MnCoSe2 (P-4m2)
functional: r2SCAN+U+rVV10 and HSE06
ion-clamped dielectric constant: 6.53
ε_0 − ε_∞: 2.92
optical index n: 2.56
refractive index anisotropy (Δn): 0.487
below-bandgap Fresnel reflectance: 0.191
electronic contribution to the polarizability: 14.2 Å³ per formula unit

Yb2LiCl5 (C2/c)
functional: DFT-r2SCAN
ion-clamped dielectric constant: 3.62
ε_0 − ε_∞: 7.92
optical index n: 1.90
refractive index anisotropy (Δn): 0.023
below-bandgap Fresnel reflectance: 0.097
electronic contribution to the polarizability: 19.4 Å³ per formula unit

pyrochlore neodymium zirconium oxide
functional: DFT-r2SCAN
ion-clamped dielectric constant: 4.44
ε_0 − ε_∞: 28.9
optical index n: 2.11
refractive index anisotropy (Δn): 0.000
below-bandgap Fresnel reflectance: 0.127
electronic contribution to the polarizability: 19.6 Å³ per formula unit

PdLi2O2 (Immm)
functional: DFT-r2SCAN
ion-clamped dielectric constant: 4.89
ε_0 − ε_∞: 5.57
optical index n: 2.21
refractive index anisotropy (Δn): 0.417
below-bandgap Fresnel reflectance: 0.142
electronic contribution to the polarizability: 6.94 Å³ per formula unit

tetragonal lead(II) tellurite
functional: DFT-r2SCAN
ion-clamped dielectric constant: 4.94
ε_0 − ε_∞: 18.9
optical index n: 2.22
refractive index anisotropy (Δn): 0.042
below-bandgap Fresnel reflectance: 0.144
electronic contribution to the polarizability: 11.7 Å³ per formula unit
experimental value: PbTeO3 (plumbotellurite, α, orthorhombic): refractive index 2.23 (at 589 nm)

4H-aluminium nitride (P6_3mc)
functional: DFT-r2SCAN
ion-clamped dielectric constant: 4.24
ε_0 − ε_∞: 3.86
optical index n: 2.06
refractive index anisotropy (Δn): 0.024
below-bandgap Fresnel reflectance: 0.120
electronic contribution to the polarizability: 2.58 Å³ per formula unit
experimental value: AlN (phase not stated): refractive index 2.2 (visible light); AlN (zinc blende, F-43m): electronic permittivity 4.2

Sr2GeSe4 (Ama2)
functional: DFT-HSE06
ion-clamped dielectric constant: 5.37
optical index n: 2.32
refractive index anisotropy (Δn): 0.075
below-bandgap Fresnel reflectance: 0.158
electronic contribution to the polarizability: 28.5 Å³ per formula unit

LaAlO3 (lanthanum aluminium oxide) (I4/mcm)
functional: DFT-HSE06
ion-clamped dielectric constant: 4.18
optical index n: 2.04
refractive index anisotropy (Δn): 0.021
below-bandgap Fresnel reflectance: 0.118
electronic contribution to the polarizability: 6.70 Å³ per formula unit
experimental value: LaAlO3 (R-3c): refractive index 2 (at 1240 nm, spectroscopic ellipsometry); LaAlO3 (perovskite, R-3c): electronic permittivity 4.51 (single crystal, FTIR reflectivity with factorized TO-LO fit)

KSb2 (C2/m)
functional: r2SCAN and r2SCAN+rVV10
ion-clamped dielectric constant: 13.2
ε_0 − ε_∞: 5.08
optical index n: 3.64
refractive index anisotropy (Δn): 1.810
below-bandgap Fresnel reflectance: 0.324
electronic contribution to the polarizability: 20.2 Å³ per formula unit

NdTlSe2 (R-3m)
functional: DFT-HSE06
ion-clamped dielectric constant: 7.24
optical index n: 2.69
refractive index anisotropy (Δn): 0.064
below-bandgap Fresnel reflectance: 0.210
electronic contribution to the polarizability: 19.6 Å³ per formula unit

Mn4Sr7O13 (P2_1/c)
functional: DFT-HSE06
ion-clamped dielectric constant: 4.01
optical index n: 2.00
refractive index anisotropy (Δn): 0.115
below-bandgap Fresnel reflectance: 0.111
electronic contribution to the polarizability: 40.4 Å³ per formula unit

LaAsS3 (Pna2_1)
functional: DFT-r2SCAN
ion-clamped dielectric constant: 8.04
ε_0 − ε_∞: 11.6
optical index n: 2.84
refractive index anisotropy (Δn): 0.098
below-bandgap Fresnel reflectance: 0.229
electronic contribution to the polarizability: 20.0 Å³ per formula unit

PdCs2I2Cl4 (I4/mmm)
functional: r2SCAN and r2SCAN+rVV10
ion-clamped dielectric constant: 7.64
ε_0 − ε_∞: 10.2
optical index n: 2.76
refractive index anisotropy (Δn): 1.884
below-bandgap Fresnel reflectance: 0.220
electronic contribution to the polarizability: 47.4 Å³ per formula unit

half-Heusler CoZrSb (F-43m)
functional: DFT-r2SCAN
ion-clamped dielectric constant: 17.0
ε_0 − ε_∞: 9.27
optical index n: 4.13
refractive index anisotropy (Δn): 0.000
below-bandgap Fresnel reflectance: 0.372
electronic contribution to the polarizability: 11.2 Å³ per formula unit

LaCr3(BO3)4 (lanthanum chromium borate) (R32)
functional: DFT-HSE06
ion-clamped dielectric constant: 3.74
optical index n: 1.93
refractive index anisotropy (Δn): 0.094
below-bandgap Fresnel reflectance: 0.101
electronic contribution to the polarizability: 22.8 Å³ per formula unit

Ruddlesden-Popper Al2La2SrO7
functional: DFT-r2SCAN
ion-clamped dielectric constant: 4.06
ε_0 − ε_∞: 18.0
optical index n: 2.01
refractive index anisotropy (Δn): 0.000
below-bandgap Fresnel reflectance: 0.113
electronic contribution to the polarizability: 17.5 Å³ per formula unit

Cd4Se3S (Pmn2_1)
functional: r2SCAN and r2SCAN+rVV10
ion-clamped dielectric constant: 6.12
ε_0 − ε_∞: 3.30
optical index n: 2.47
refractive index anisotropy (Δn): 0.017
below-bandgap Fresnel reflectance: 0.180
electronic contribution to the polarizability: 33.1 Å³ per formula unit
experimental value: CdSe0.75S0.25 (alloy, P63mc): refractive index 2.38 (film, transmission)

Ho2SiO4S (Pbcm)
functional: DFT-HSE06
ion-clamped dielectric constant: 4.14
optical index n: 2.03
refractive index anisotropy (Δn): 0.033
below-bandgap Fresnel reflectance: 0.116
electronic contribution to the polarizability: 13.4 Å³ per formula unit

CuYCaTe2S (Cmcm)
functional: DFT-r2SCAN
ion-clamped dielectric constant: 8.56
ε_0 − ε_∞: 9.40
optical index n: 2.93
refractive index anisotropy (Δn): 0.090
below-bandgap Fresnel reflectance: 0.241
electronic contribution to the polarizability: 25.9 Å³ per formula unit

Cd4TeSe2S (I-42m)
functional: DFT-HSE06
ion-clamped dielectric constant: 6.16
optical index n: 2.48
refractive index anisotropy (Δn): 0.009
below-bandgap Fresnel reflectance: 0.181
electronic contribution to the polarizability: 34.9 Å³ per formula unit

Mg3Se2S (Immm)
functional: DFT-HSE06
ion-clamped dielectric constant: 5.56
optical index n: 2.36
refractive index anisotropy (Δn): 0.004
below-bandgap Fresnel reflectance: 0.164
electronic contribution to the polarizability: 16.9 Å³ per formula unit

double perovskite ReCa3O6
functional: DFT-HSE06
ion-clamped dielectric constant: 4.22
optical index n: 2.05
refractive index anisotropy (Δn): 0.071
below-bandgap Fresnel reflectance: 0.119
electronic contribution to the polarizability: 15.8 Å³ per formula unit

BaP4Te2 (Pnma)
functional: DFT-HSE06
ion-clamped dielectric constant: 9.19
optical index n: 3.03
refractive index anisotropy (Δn): 0.498
below-bandgap Fresnel reflectance: 0.254
electronic contribution to the polarizability: 33.4 Å³ per formula unit

Cu3Ca2O5 (Cmmm)
functional: DFT-HSE06
ion-clamped dielectric constant: 4.81
optical index n: 2.19
refractive index anisotropy (Δn): 0.519
below-bandgap Fresnel reflectance: 0.140
electronic contribution to the polarizability: 15.7 Å³ per formula unit

RbPO3 (rubidium polyphosphate) (Pnma)
functional: DFT-r2SCAN
remark: has imaginary modes
ion-clamped dielectric constant: 2.22
optical index n: 1.49
refractive index anisotropy (Δn): 0.017
below-bandgap Fresnel reflectance: 0.039
electronic contribution to the polarizability: 6.09 Å³ per formula unit
wavenumber of the highest-lying longitudinal polar phonon: 1316 1/cm

Tm2Si2O7 (C2/m)
functional: DFT-HSE06
ion-clamped dielectric constant: 2.95
optical index n: 1.72
refractive index anisotropy (Δn): 0.053
below-bandgap Fresnel reflectance: 0.070
electronic contribution to the polarizability: 13.0 Å³ per formula unit

AuCuSe4 (P2_1/m)
functional: DFT-r2SCAN
ion-clamped dielectric constant: 16.1
ε_0 − ε_∞: 1.64
optical index n: 4.01
refractive index anisotropy (Δn): 0.906
below-bandgap Fresnel reflectance: 0.361
electronic contribution to the polarizability: 27.0 Å³ per formula unit

SnNaN (P6_3mc)
functional: r2SCAN and r2SCAN+rVV10
ion-clamped dielectric constant: 7.35
ε_0 − ε_∞: 4.69
optical index n: 2.71
refractive index anisotropy (Δn): 0.587
below-bandgap Fresnel reflectance: 0.213
electronic contribution to the polarizability: 8.36 Å³ per formula unit

Sn2Hg3Ag4Se9 (P1)
functional: r2SCAN and r2SCAN+rVV10
ion-clamped dielectric constant: 9.30
ε_0 − ε_∞: 6.41
optical index n: 3.05
refractive index anisotropy (Δn): 0.235
below-bandgap Fresnel reflectance: 0.256
electronic contribution to the polarizability: 85.0 Å³ per formula unit

Ni(HSeO3)2·4H2O (C2/c)
functional: DFT-HSE06
ion-clamped dielectric constant: 2.53
optical index n: 1.59
refractive index anisotropy (Δn): 0.094
below-bandgap Fresnel reflectance: 0.052
electronic contribution to the polarizability: 18.8 Å³ per formula unit

ScY5N6 (C2/m)
functional: DFT-r2SCAN
ion-clamped dielectric constant: 9.74
ε_0 − ε_∞: 101
optical index n: 3.12
refractive index anisotropy (Δn): 0.009
below-bandgap Fresnel reflectance: 0.265
electronic contribution to the polarizability: 30.1 Å³ per formula unit

La4Ge3S12 (R3c)
functional: DFT-HSE06
ion-clamped dielectric constant: 6.05
optical index n: 2.46
refractive index anisotropy (Δn): 0.006
below-bandgap Fresnel reflectance: 0.178
electronic contribution to the polarizability: 67.6 Å³ per formula unit